DFT-HSE06 run on Rb₃OI (P6₃/mmc, no. 194), (112̄0) facet, 15.4 Å film finished: computed band gap = 1.57 eV
DFT-HSE06 run on La₂AgF₈ (lanthanum silver fluoride) (C2/m, no. 12) finished: computed band gap = 0.00 eV
DFT-r2SCAN run on SrZn2P2 (I4/mmm), (100) surface, 11.7 Å film finished: computed band gap = 0.49 eV [experiment: bulk SrZn2P2 (P-3m1): band gap 1.7 eV (powder, diffuse reflectance)]
DFT-HSE06 run on ordered CdS₀.₅Te₀.₅ (Pmc2₁, no. 26), (0 1 0) facet, 7.5 Å film finished: computed band gap = 1.70 eV
HISS run on K₂NaNbSe₄ (potassium sodium niobium selenide) (I4̄2m, no. 121), (1 0 0) facet, 12.0 Å film finished: computed band gap = 2.79 eV
DFT-HSE06 run on LaAgAl₄Ge₂ (lanthanum silver aluminum germanide) (R3̄m, no. 166), (101̄0) facet, 6.1 Å film finished: computed band gap = 0.00 eV
sX-LDA run on Sr₂Au₂PAs (P6̄m2, no. 187), (112̄0) facet, 4.4 Å film finished: computed band gap = 1.04 eV
MS-B86bl run on Y₂Mo₂Ge₂C (C2/m, no. 12), (1 0 0) facet, 13.7 Å film finished: computed band gap = 0.00 eV
DFT-r2SCAN run on In₄As₃PS₄ (Cm, no. 8) finished: computed band gap = 0.00 eV
DFT-HSE06 run on KInAs (potassium indium arsenide) (P1̄, no. 2) finished: computed band gap = 0.81 eV
LDA+U+SOC run on SmCo₂B₂ (samarium cobalt boride) (I4/mmm, no. 139) finished: computed band gap = 0.00 eV
OFR2 run on Ru-Co-Ni compound RuCo₄Ni₂ (I4mm, no. 107) finished: computed band gap = 0.00 eV
DFT-HSE06 run on Ba2Bi2O5 (Pnma) finished: computed band gap = 3.24 eV
N12 run on Ag-Cu compound Ag₅Cu₂ (C2/m, no. 12), (1 0 0) facet, 9.5 Å film finished: computed band gap = 0.00 eV
HSE12 run on Sc-Pd-Cu-In compound Sc₄Pd₂CuIn (R3̄m, no. 166), (101̄0) facet, 6.8 Å film finished: computed band gap = 0.00 eV
DFT-HSE06 run on Ru-Al compound RuAl₂ (I4/mmm, no. 139), (0 0 1) facet, 12.6 Å film finished: computed band gap = 0.00 eV [experiment: bulk RuAl2 (Fddd): band gap 0.3 eV (polycrystal, 95% dense, Arrhenius fit of resistivity above 500 K)]
vdW-DF3-opt2 run on Sc₄CP₂ (Pbam, no. 55), (0 1 0) facet, 15.5 Å film finished: computed band gap = 0.00 eV
r²SCAN-L run on BaIrPtGa2 (P4/nmm), (100) surface, 10.9 Å film finished: computed band gap = 0.00 eV
DFT-HSE06 run on Sr₂CaGa₂Ge₂ (strontium calcium gallium germanide) (Immm, no. 71) finished: computed band gap = 0.00 eV
DFT-HSE06 run on Ta-Rh compound TaRh (Pmma, no. 51), (1 0 0) facet, 6.8 Å film finished: computed band gap = 0.00 eV [experiment: bulk TaRh (phase not stated): band gap 0 eV (a metal, no gap)]
DFT-HSE06 run on iridium(III) fluoride (R3̄c, no. 167), (112̄0) facet, 4.9 Å film finished: computed band gap = 2.28 eV
DFT (LDA) run on Sr-Co-Ni compound SrCoNi₂ (R3̄m, no. 166) finished: computed band gap = 0.00 eV
r²SCAN+D3(BJ) run on SnAsSe3 (R3m) finished: computed band gap = 0.00 eV
DFT-HSE06 run on Pb4SSe2Te (P4/mmm) finished: computed band gap = 0.49 eV